DFT results

Q: What does r2SCAN give for cubic Ag12Cu4TeBr15 (space group I-43m)?
A: The atomic volume is 28.5 Å³ per atom.

Task: estimate the r2SCAN result for zinc-blende lanthanum mononitride.
Answer: atomic volume 22.0 Å³ per atom
In experiments on LaN (Fm-3m), the volume is 18.62 Å³/atom (diffraction).

Q: What does r2SCAN+rVV10 give for cubic Mg4As2Te (space group Fd-3m)?
A: The K0 is 49 GPa.

Task: estimate the r2SCAN result for rhombohedral Th2GeC (space group R-3m).
Answer: K0 116 GPa

Task: estimate the r2SCAN result for B-niobia (space group C2/c).
Answer: shear modulus μ 64 GPa and Young's modulus E 162 GPa
Experimentally, Nb2O5 (P2/m) has a shear modulus of 58.5 GPa (polycrystal, 295 K, sonic resonance). Experimentally, Nb2O5 (phase not stated) has a Young's modulus of 180 GPa (298 K).

Task: estimate the r2SCAN result for hexagonal Ta3Ga2N2 (space group P-6m2).
Answer: shear modulus μ 115 GPa and Young's modulus E 294 GPa

Task: estimate the r2SCAN result for trigonal GaAl3Ge4As4O24 (space group P-3).
Answer: r2SCAN-calculated ε_inf 3.75

Q: What does r2SCANh give for triclinic NaBe7Ge7PN16 (space group P1)?
A: The net magnetization is 0.00 Bohr magnetons per atom.

Q: What does r2SCAN give for tetragonal silver(I) sulfide (space group P43212)?
A: The heat of formation is -0.10 eV per atom.
In the lab, Ag2S (α) shows a formation enthalpy of -32.6 kJ/mol, or -0.113 eV/atom (298.15 K).

Q: What does HSE06 give for Mg9Zn2As4Te5 (space group R-3m)?
A: The calculated lowest direct bandgap is 1.97 eV.

Task: estimate the G0W0@r2SCAN (with r2SCAN's spin-orbit coupling added) result for orthorhombic LuYAl2O6 (space group Pmn21).
Answer: calculated smallest direct gap from G0W0 with spin-orbit coupling 8.72 eV and calculated difference between the direct and fundamental band gaps (G0W0+SOC) 0.05 eV

Task: estimate the r2SCAN+rVV10 result for v_Cu^{0} in chalcopyrite copper indium selenide (μ_Cu at the Cu-rich limit).
Answer: formation energy 0.39 eV